With PBE, we obtain for Ga2Al3As5 in I-4m2 (-1.6% biaxial strain in the (001) plane) a calculated minimum direct band gap of 1.071 eV. With PBEsol, we obtain for an atomically thin sheet of Sn3PbO4 (uniaxial strain of +1.6% in the sheet plane, transverse to the shortest primitive vector, no Poisson relaxation) a calculated minimum direct band gap of 2.716 eV. With HSE06, we obtain for tetragonal LaSc2S4Br in P4/mmm a calculated minimum direct band gap of 1.522 eV. With WC, we obtain for an atomically thin sheet of ordered W0.75Mo0.25S2 a calculated minimum direct band gap of 1.853 eV. With HSE06@PBE, we obtain for SiBr4 in P21/c a calculated minimum direct band gap of 5.449 eV. Calculations on an atomically thin sheet of Bi2InSbSe6 with LDA yield a calculated minimum direct band gap of 1.127 eV. With PBEsol, we obtain for InAlP2 in P-4m2 (-3% uniaxial strain along [001]) a calculated minimum direct band gap of 1.651 eV. In the lab, Al0.5In0.5P (alloy, F-43m) shows a smallest direct gap of 2.69 eV (film, 5 K). Calculations on trigonal BAl5N6 in P3m1 with AM05 yield a calculated minimum direct band gap of 3.595 eV. Calculations on wurtzite InP in P63mc with HSE06 yield a calculated minimum direct band gap of 1.411 eV. When InP (P63mc) is measured, the band gap is 1.42 eV (nanostructure, 300 K, photoluminescence). With HSE06@PBE, we obtain for orthorhombic ordered GeS0.5Se0.5 in Amm2 a calculated minimum direct band gap of 1.178 eV. Experiment gives GeS0.5Se0.5 (alloy, Pnma) a smallest direct gap of 1.38 eV (polarised absorption and photoreflectance). Calculations on tetragonal barium titanate with B3LYP yield a calculated minimum direct band gap of 3.914 eV. Measurements on BaTiO3 (P4mm) find a smallest direct gap of 3.13 eV (tetragonal, single crystal, 298 K, from k^2 extrapolation, optical absorption edge). With HSE06@PBE, we obtain for monoclinic SrLa2P2Cl2 in Cc a calculated minimum direct band gap of 1.921 eV. Calculations on tetragonal Ba2TiSi2O8 in P4bm with r2SCAN+rVV10 yield a calculated minimum direct band gap of 4.350 eV. Calculations on orthorhombic ordered Cd0.8Zn0.2S in Imm2 with LDA yield a calculated minimum direct band gap of 0.887 eV. With GW (G₀W₀@PBEsol), we obtain for 2H-silver aluminate ((0001)-plane biaxial strain: +0.5%) a calculated minimum direct band gap of 3.733 eV. With r2SCAN+rVV10, we obtain for Sb2Se2Te in R3m (+2% biaxial strain in the (0001) plane, other dimensions held) a calculated minimum direct band gap of 0.360 eV. With GW (G₀W₀@PBE), we obtain for monoclinic selenium disulfide in C2 (at 1 GPa) a calculated minimum direct band gap of 2.104 eV. Calculations on trigonal ordered Cd0.5Zn0.5Te in P3m1 with GW (G₀W₀@PBEsol) yield a calculated minimum direct band gap of 1.279 eV. Calculations on monoclinic ordered Ge0.1875Si0.8125 in Pm ((001)-plane biaxial strain: -1.5%) with PBE0@PBE yield a calculated minimum direct band gap of 1.683 eV. Calculations on 3R-MoSe2 in R3m (+2% biaxial strain in the (0001) plane, other dimensions held) with HSE06@PBE yield a calculated minimum direct band gap of 1.791 eV. Experiment gives unstrained MoSe2 (P63/mmc) a smallest direct gap of 1.55 eV (single crystal, 300 K, A exciton transition energy, exciton binding not added, piezoreflectance). With PW91, we obtain for rhombohedral YSc2In2N5 in R-3m ([1-100] axis strained uniaxially by +1%) a calculated minimum direct band gap of 1.818 eV. Calculations on cubic rubidium fluoride in Pm-3m with LDA yield a calculated minimum direct band gap of 6.815 eV. Experimentally, RbF (Fm-3m) has a band gap of 10.4 eV. Calculations on orthorhombic ordered Ba0.5Ca0.5TiO3 in Pmm2 (+4.5% strain along the [010] axis, no transverse cell relaxation) with HSE03 yield a calculated minimum direct band gap of 3.413 eV. Calculations on Li2FCl in P4/mmm with HSE06 yield a calculated minimum direct band gap of 8.070 eV. Calculations on trigonal ordered Ga0.75Al0.25As in P3m1 ([0001] axis strained uniaxially by +3.6%) with GW (G₀W₀@PBE) yield a calculated minimum direct band gap of 1.097 eV. In the lab, Ga0.75Al0.25As (alloy, F-43m) shows a band gap of 1.81 eV (film, 300 K, direct, reflectivity). With HSE06@PBE, we obtain for hexagonal Ba2H3NO6 in P-62m ((0001)-plane biaxial strain: +1.2%) a calculated minimum direct band gap of 4.588 eV. With HSE06, we obtain for trigonal ordered Hg0.5Zn0.5Se0.5Te0.5 in P3m1 a calculated minimum direct band gap of 0.524 eV. With PBE, we obtain for CuPt-ordered InP0.5As0.5 ((0001)-plane biaxial strain: +1.5%) (remark: doubtful: the gap is so narrow that the bands may be crossed or inverted) a calculated minimum direct band gap of 0.044 eV. With r2SCAN, we obtain for tetragonal ordered Ba0.5Sr0.5Hf0.5Zr0.5O3 in P4_2/m (at the lattice parameters of BaSrZrTiO6) a calculated minimum direct band gap of 4.458 eV. Calculations on wurtzite aluminum antimonide in P6_3mc (shear strain of +2.25% between the [11-20] and [0001] directions) with HSE06@PBE yield a calculated minimum direct band gap of 1.567 eV. Experiment gives unstrained AlSb (phase not stated) a smallest direct gap of 2.3 eV (0 K, at zone centre). Calculations on BaSrHfSnO6 in F-43m with PBE yield a calculated minimum direct band gap of 4.177 eV. Calculations on rhombohedral BiSb3Te6 in R3m ((010) biaxial strain, ε_∥ = +4.5%, ε_⊥ = 0) with r2SCAN+D4 yield a calculated minimum direct band gap of 0.255 eV. Measurements on unstrained BiSb3Te6 (alloy, R-3m) find a band gap of 0.17 eV (FTIR absorption edge).